Computed values

r2SCAN+D4 predicts that Pt2B (P63/mmc) has a net moment of 0.0 μB/atom. HSE06 gives filled skutterudite CeFe4P12 a net moment of 0.0 μB/atom. r²SCAN predicts that chromium difluoride (P2_1/c) has a net moment of 1.3 μB/atom. LAK gives zircon-type ytterbium orthophosphate (remark: in its own antiferromagnetic order) a net moment of 0.0 μB/atom. LDA predicts that cubic perovskite rubidium manganese trifluoride (remark: in its own antiferromagnetic order) has a net moment of 0.0 μB/atom. HSEsol predicts that K2EuSiSe5 (P21/c) has a net moment of 0.8 μB/atom. PBE predicts that Magnéli phase tetratitanium heptoxide has a net moment of 0.1 μB/atom. LDA gives dhcp La (P63/mmc) a net moment of 0.0 μB/atom. PBE0 predicts that spinel cadmium chromite (Fd-3m) (remark: in its own antiferromagnetic order) has a net moment of 0.0 μB/atom. r2SCANh gives δ-TiH2 (Fm-3m) a net moment of 0.1 μB/atom. r²SCAN predicts that TiBr2 (P-3m1) (remark: in its own antiferromagnetic order) has a net moment of 0.0 μB/atom. HSE06+D3 gives wolframite-type manganese molybdate (remark: D3 may have made this false; in its own antiferromagnetic order) a net moment of 0.0 μB/atom. In the lab, Co2TiSi (Fm-3m) shows a saturation moment per atom of 0.49 μB (L2_1). MS2 predicts that L21 Co2TiSi has a net moment of 0.5 μB/atom. r2SCAN+D4 gives manganese phosphorus trisulfide (C2/m) (remark: in its own antiferromagnetic order) a net moment of 0.0 μB/atom. optB88-vdW predicts that CdI2-type titanium dichloride (P-3m1) (remark: in its own antiferromagnetic order) has a net moment of 0.0 μB/atom. Experiment gives VBO3 (R-3c) a net moment of 0.362 μB/atom (from static magnetisation). AM05 predicts that calcite-type VBO3 (R-3c) has a net moment of 0.4 μB/atom. LAK predicts that spinel ZnFe2O4 (Fd-3m) (remark: in its own antiferromagnetic order) has a net moment of 0.0 μB/atom. HSE06+D3 gives Sr2YbNbO6 (P2_1/c) a net moment of 0.1 μB/atom. HSE06 gives CaCuP2O7 (P2_1/c) (remark: in its own antiferromagnetic order) a net moment of 0.0 μB/atom. HSE06+D3 predicts that FeGe(OH)6 (P1) (remark: D3 may have made this false) has a net moment of 0.1 μB/atom. BLYP predicts that CuHg(SeO3)2 (P2_1/c) (remark: it relaxed far from the starting structure; in its own antiferromagnetic order) has a net moment of 0.0 μB/atom. revPBE predicts that CdCl2-type cobalt(II) chloride (remark: it relaxed far from the starting structure) has a net moment of 1.0 μB/atom. BLYP predicts that ferroselite (iron diselenide) has a net moment of 0.0 μB/atom. HSE06+D3 gives K2Mn(SO4)2·2H2O (P-1) (remark: D3 may have made this false; in its own antiferromagnetic order) a net moment of 0.0 μB/atom. PBEsol gives CdCl2-type nickel(II) iodide (remark: in its own antiferromagnetic order) a net moment of 0.0 μB/atom. BLYP predicts that Ti2Ga (P6_3/mmc) has a net moment of 0.0 μB/atom. rVV10 gives MnBr2 (P-3m1) (remark: in its own antiferromagnetic order) a net moment of 0.0 μB/atom. revPBE predicts that Nb3Au (Pm-3n) has a net moment of 0.0 μB/atom. revTPSS gives Co3O4 (Fd-3m) (remark: in its own antiferromagnetic order) a net moment of 0.0 μB/atom. PBEsol predicts that α-Ce3Al has a net moment of 0.0 μB/atom. AM05 predicts that bcc chromium metal has a net moment of 0.0 μB/atom. When BaRuO3 (3C cubic perovskite, Pm-3m) is measured, the saturation moment per atom is 0.16 μB. PBE+D3 predicts that 9R-BaRuO3 (R-3m) has a net moment of 0.0 μB/atom.